Within r2SCAN, NiFe₂ (space group P3̄m1) is found to have a D(E) averaged from about 0.2 eV below to about 0.2 eV above EF of 0.910 states/eV per atom, an average vF of 3.230 10⁵ m/s, a DOS spin polarization near EF of -71.04 %, a highest spin moment of any atom of 2.851 μB and a ΔE (vs. I4/mmm phase) of 73.92 meV atom⁻¹. Within LDA, B2 NiAl (space group Pm-3m) is found to have a D(E) averaged from about 0.2 eV below to about 0.2 eV above EF of 0.390 states/eV per atom, an average vF of 7.717 10⁵ m/s, an isotropic shear modulus μ (Hill approximation) of 83.09 GPa, a Young's modulus (Voigt–Reuss–Hill average) of 216.9 GPa, a C11 of 240.0 GPa and a C12 of 158.2 GPa. Measurements on it find a shear modulus of 70 GPa (single crystal, aggregate average of measured single-crystal constants), a Young's modulus of 206 GPa (B2), a C11 of 199 GPa and a C12 of 137 GPa. Within r2SCAN, rock-salt HfC is found to have a D(E) averaged from about 0.2 eV below to about 0.2 eV above EF of 0.118 states/eV per atom, an isotropic shear modulus μ (Hill approximation) of 200.2 GPa, a Young's modulus (Voigt–Reuss–Hill average) of 475.5 GPa, a C11 of 538.6 GPa, a C12 of 110.9 GPa and a C44 of 191.6 GPa. Measurements on it find a shear modulus of 193 GPa (300 K), a Young's modulus of 420 GPa (rocksalt, 298 K), a C11 of 500 GPa (B1 NaCl, 298 K), a C12 of 114 GPa (B1 NaCl, 298 K) and a C44 of 180 GPa (B1 NaCl, 298 K). NbZrN₂ (space group P4/mmm) was studied in PBE, where its D(E) averaged from about 0.2 eV below to about 0.2 eV above EF equals 0.447 states/eV per atom. Within r2SCAN, Ni₃Pt (space group Pm3̄m) (same cell size and shape as MnNi₃) is found to have a D(E) averaged from about 0.2 eV below to about 0.2 eV above EF of 1.143 states/eV per atom, a DOS spin polarization near EF of -73.48 % and a highest spin moment of any atom of 0.831 μB. zinc-blende SnGe was studied in LDA, where its D(E) averaged from about 0.2 eV below to about 0.2 eV above EF equals 0.058 states/eV per atom. A nanosheet of SnTiSSe₃ was studied in r2SCAN, where its D(E) averaged from about 0.2 eV below to about 0.2 eV above EF equals 0.178 states/eV per atom. FeCr3C4 (space group Pmmm) was studied in PBE, where its D(E) averaged from about 0.2 eV below to about 0.2 eV above EF equals 0.748 states/eV per atom, its DOS spin polarization near EF equals -0.97 % and its highest spin moment of any atom equals 1.599 μB. SnSi₃ (space group C2) (same cell size and shape as GeSi₃) was studied in r²SCAN+rVV10, where its D(E) averaged from about 0.2 eV below to about 0.2 eV above EF equals 0.144 states/eV per atom. BiFe₂KAs (space group I4mm) ((100) in-plane biaxial strain of +2.25%) was studied in WC, where its D(E) averaged from about 0.2 eV below to about 0.2 eV above EF equals 0.456 states/eV per atom, its DOS spin polarization near EF equals 9.08 %, its highest spin moment of any atom equals 2.128 μB and its mean in-plane normal stress in the tension-positive convention equals 0.116 GPa. Within PBEsol, Mn₂Sb (space group P4/nmm) (without spin polarization) is found to have a D(E) averaged from about 0.2 eV below to about 0.2 eV above EF of 1.342 states/eV per atom and an E − EFM (FM-initialized reference) of -17.05 meV per Mn atom. Sn₂Au₃Ag₃ (space group R3m) (same cell size and shape as Ag₃Cu₃Sn₂) was studied in PW91, where its D(E) averaged from about 0.2 eV below to about 0.2 eV above EF equals 0.246 states/eV per atom. AgKF₃ (space group I4/mcm) was studied in r2SCAN, where its D(E) averaged from about 0.2 eV below to about 0.2 eV above EF equals 0.248 states/eV per atom. Within LDA, alpha-Bi (at p = 3 GPa) (remark: doubtful) is found to have a D(E) averaged from about 0.2 eV below to about 0.2 eV above EF of 0.067 states/eV per atom. Within r2SCAN, HfYC₄ (space group Pmmm) ((001) in-plane biaxial strain of +1%) is found to have a D(E) averaged from about 0.2 eV below to about 0.2 eV above EF of 0.194 states/eV per atom. VSr₂GaO₆ (space group P4/mmm) was studied in PBEsol, where its D(E) averaged from about 0.2 eV below to about 0.2 eV above EF equals 0.089 states/eV per atom. Within PBE, Ni₃C (space group R3̄c) is found to have a D(E) averaged from about 0.2 eV below to about 0.2 eV above EF of 0.664 states/eV per atom. VWS₄ (space group P6̄m2) ((101̄0) in-plane biaxial strain of +1.5%) was studied in PBE+D3(BJ), where its D(E) averaged from about 0.2 eV below to about 0.2 eV above EF equals 0.291 states/eV per atom, its DOS spin polarization near EF equals -38.89 %, its highest spin moment of any atom equals 0.634 μB, its ΔE vs. the undeformed cell equals 3.250 meV atom⁻¹ and its mean in-plane normal stress in the tension-positive convention equals 1.961 GPa. SnPt₂Te₆ (space group P3̄m1) (uniaxial strain ε = -3% along [11̄00]) was studied in LDA, where its D(E) averaged from about 0.2 eV below to about 0.2 eV above EF equals 0.472 states/eV per atom. Within LAK, A15 IrTi₃ (space group Pm3̄n) is found to have a D(E) averaged from about 0.2 eV below to about 0.2 eV above EF of 1.155 states/eV per atom. Within WC, PdCoB (space group Fmmm) is found to have a D(E) averaged from about 0.2 eV below to about 0.2 eV above EF of 0.852 states/eV per atom, a DOS spin polarization near EF of -45.44 % and a highest spin moment of any atom of 0.958 μB. CuTi₃ (space group Pm3̄n) was studied in LDA (VWN) (remark: doubtful: the average over energy may be far from the value at the Fermi level itself, and can even change the other way), where its D(E) averaged from about 0.2 eV below to about 0.2 eV above EF equals 1.326 states/eV per atom. ZrCu (space group Cmcm) was studied in r2SCAN, where its D(E) averaged from about 0.2 eV below to about 0.2 eV above EF equals 0.893 states/eV per atom and its ΔE (vs. Cm phase) equals 9.55 meV atom⁻¹. Within MS2, Al₂GaScP₄ (space group P4/mmm) is found to have a D(E) averaged from about 0.2 eV below to about 0.2 eV above EF of 0.262 states/eV per atom. Within LDA, SnSTe (space group P21/m) (+1% biaxial strain in the (010) plane) is found to have a D(E) averaged from about 0.2 eV below to about 0.2 eV above EF of 0.248 states/eV per atom. Within PBEsol, InAgSe₂ (space group R3̄m) is found to have a D(E) averaged from about 0.2 eV below to about 0.2 eV above EF of 0.329 states/eV per atom, an average vF of 4.713 10⁵ m/s and a ΔE (vs. I4̄2d phase) of 45.28 meV atom⁻¹. RuFe2Pd (space group P4/mmm) (+1.5% biaxial strain in the (100) plane) was studied in WC (remark: not the ground state), where its D(E) averaged from about 0.2 eV below to about 0.2 eV above EF equals 1.546 states/eV per atom, its DOS spin polarization near EF equals -27.38 % and its highest spin moment of any atom equals 2.785 μB. Within PBE, PtCoSi2 (space group P21/m) (on the lattice of PtPdSi2) is found to have a D(E) averaged from about 0.2 eV below to about 0.2 eV above EF of 0.336 states/eV per atom. TiAlCN (space group R3m) was studied in PBEsol, where its D(E) averaged from about 0.2 eV below to about 0.2 eV above EF equals 0.074 states/eV per atom. AlCuCo (space group F4̄3m) ((111) in-plane biaxial strain of +1%) was studied in PBEsol, where its D(E) averaged from about 0.2 eV below to about 0.2 eV above EF equals 1.040 states/eV per atom, its average vF equals 2.554 10⁵ m/s, its DOS spin polarization near EF equals -41.27 % and its highest spin moment of any atom equals 0.665 μB. Within PBE, Ti4InAlC2 (space group P-6m2) (+1.5% biaxial strain in the (0001) plane) is found to have a D(E) averaged from about 0.2 eV below to about 0.2 eV above EF of 0.327 states/eV per atom, a ΔE vs. the undeformed cell of 6.469 meV atom⁻¹ and a mean in-plane normal stress in the tension-positive convention of 4.682 GPa. Within PBE, TbCoGa5 (space group P4/mmm) (+2.4% biaxial strain in the (100) plane) is found to have a D(E) averaged from about 0.2 eV below to about 0.2 eV above EF of 0.954 states/eV per atom, a DOS spin polarization near EF of -68.43 %, a highest spin moment of any atom of 5.728 μB, a ΔE vs. the undeformed cell of 11.12 meV atom⁻¹ and a mean in-plane normal stress in the tension-positive convention of 4.002 GPa.